Simulation summary

Calculations on a two-dimensional (2D) nanosheet of monoclinic ReTl₂Br₆ (C2/m, monoclinic) (layer number N = 1) with SCAN (remark: not the ground state) yield a conduction band minimum below the vacuum level of 4.63 eV. With HSE06, we obtain for neutral V_I in a sheet of copper iodide (CuI) (36-atom simulation cell) a calculated maximum gap around the Fermi energy of 1.501 eV, a calculated energy gap between occupied and unoccupied states of 0.764 eV, a net spin magnetisation per cell of 1 μB and a highest spin magnetic moment among all atomic sites of 0.153 μB. Calculations on tetragonal Rb₂GeBr₂I₂ (I4/mmm, tetragonal) with r2SCAN+SOC yield a directionally averaged hole effective mass (harmonic mean) of 0.190 mₑ. Calculations on the (0001) face of hexagonal Rh₃Ru (P6₃/mmc, hexagonal) (slab thickness = 6.5 Å) with HSE06 yield a calculated VBM–CBM gap of 0.00 eV. With HISS, we obtain for the (100) face of tetragonal SnIn₂Ti₅ (I4/mmm, tetragonal) (slab thickness = 4.1 Å) (remark: doubtful: it includes the strain energy of another functional's geometry) a surface energy of 1.66 J m-2. Calculations on the (110) face of tetragonal CuAg₉ (P4/mmm, tetragonal) (slab thickness = 8.1 Å) with HSE06 yield an E_vac − EF of 4.05 eV. With LDA, we obtain for the (110) face of tetragonal TiWO₄ (I4₁md, tetragonal) (slab thickness = 11.9 Å) a N(E) within ~0.2 eV of EF of 0.489 states/eV per atom. With optPBE-vdW, we obtain for hexagonal GaAuZr (P6₃mc, hexagonal) a N(E) within ~0.2 eV of EF of 0.316 states/eV per atom. Calculations on MgGa6Al (P4/mmm) with PET-MAD-S 1.6 (machine-learned potential) yield a c44 of 9.24 GPa and a ν (Hill average) of 0.417. With r²SCAN, we obtain for tetragonal ZnCuPt₂ (I4/mmm, tetragonal) a formation energy of -0.42 eV per atom. Calculations on the (100) face of tetragonal magnesium silicide (Mg₂Si) (P4/nmm, tetragonal) (slab thickness = 6.2 Å) with sX-LDA (remark: doubtful) yield a N(E) within ~0.2 eV of EF of 0.600 states/eV per atom. With r2SCAN+SOC, we obtain for the (100) face of orthorhombic GaB₂P₃ (Imm2, orthorhombic) (slab thickness = 10.1 Å) a conduction band minimum below the vacuum level of 4.77 eV. Calculations on W3Mo (Fm-3m) with r²SCAN yield a lattice parameter a of 6.328 Å. With PBEsol, we obtain for trigonal SnMn₂F₆ (P3̄1m, trigonal) a highest spin magnetic moment among all atomic sites of 4.338 μB. Calculations on the (110) surface of Ba3Mg2 (P4/mmm) (9.1 Å film) with r2SCAN+SOC yield a surface energy of 0.41 J m-2. With PBEsol, we obtain for W substituting for Ti (5-fold site) in Ti4N3 (Cmmm) (1 in 16) a substitutional energy of 2.76 eV. Calculations on a neutral In vacancy (next to 4 Sb) in In3Al3PSb5 (P3m1) (36-atom cell) with SOGGA yield a calculated energy gap between occupied and unoccupied states of 0.000 eV. Calculations on the (010) face of orthorhombic Al₂GaAg₃ (Pmmn, orthorhombic) (slab thickness = 17.5 Å) with PBEsol yield a surface energy of 1.09 J m-2. With LDA, we obtain for the (101) face of tetragonal TiMg (P4/nmm, tetragonal) (slab thickness = 13.7 Å) a calculated VBM–CBM gap of 0.00 eV. Calculations on the (110) surface of Fe4Pt5Ni (P4/mmm) (7.6 Å film) with PBEsol yield a surface energy of 2.53 J m-2. With LDA, we obtain for half-Heusler CdNaAs a mean atomic volume of 22.0 Å^3/atom. In the lab, CdNaAs (Pnma) shows a volume of 22.71 Å³/atom (diffraction). With r²SCAN, we obtain for Zn_Si in hexagonal Co₃Si (P6₃/mmc, hexagonal) (on 1 of 6 sublattice sites) a spin polarization ratio near the Fermi energy of -61.26 %, a net spin magnetisation per cell of 25.37 μB and a highest spin magnetic moment among all atomic sites of 1.715 μB. With EV93, we obtain for tetragonal ZnSr₂O₂I₂ (I4/mmm, tetragonal) a directionally averaged hole effective mass (harmonic mean) of 0.766 mₑ. Calculations on P substituting for Se (site 2 of 2) in V2CrS4Se2 (P3m1) (1 in 8) with LDA (remark: doubtful: it includes the strain energy of another functional's geometry) yield a substitutional energy of 1.43 eV. With r2SCAN+D3(BJ)-ATM, we obtain for neutral V_In (site 7 of 7) in monoclinic AlIn₇P₄As₄ (Pm, monoclinic) (32-atom host supercell, chemical potentials taken from the elemental phases) a formation energy E_f of 4.20 eV. With r2SCAN+rVV10, we obtain for the (112̄0) face of hexagonal FeTaB₄ (P6/mmm, hexagonal) (slab thickness = 7.7 Å) a spin polarization ratio near the Fermi energy of -21.37 % and a highest spin magnetic moment among all atomic sites of 2.123 μB. Calculations on the (101) surface of CrCuAl (P4/nmm) (8.3 Å film) with PBEsol yield a surface energy of 2.43 J m-2. With PBEsol, we obtain for hexagonal Nb₃Ti₃GeSi₂ (P6̄2m, hexagonal) a N(E) within ~0.4 eV of EF of 0.776 states/eV per atom, a Hill shear modulus of 88.81 GPa, a modulus of elasticity (Hill average) of 228.4 GPa, a c11 of 292.5 GPa, a c12 of 113.0 GPa and a c13 of 134.8 GPa. Calculations on a neutral Pd-on-Mg antisite in MgPd5Ga (P4/mmm) (28-atom cell) with r²SCAN yield a mean radial displacement of the defect's first coordination shell (positive outward) of -0.017 Å and a maximum atomic displacement in the host lattice of 0.028 Å. With MACE-MPA-0 (machine-learned potential), we obtain for Ta4AuSiC2 (P-6m2) a Hill shear modulus of 88.30 GPa, a modulus of elasticity (Hill average) of 231.9 GPa, a c11 of 338.2 GPa, a c12 of 149.6 GPa, a c13 of 154.1 GPa and a c33 of 274.9 GPa. With PBEsol, we obtain for Mg substituting for Ta in Ta (Im-3m) (1 in 32) a substitutional energy of 1.22 eV. With r²SCAN, we obtain for hexagonal Al₃NP₂ (P6₃mc, hexagonal) a lattice parameter a of 3.616 Å and a lattice parameter c of 17.87 Å.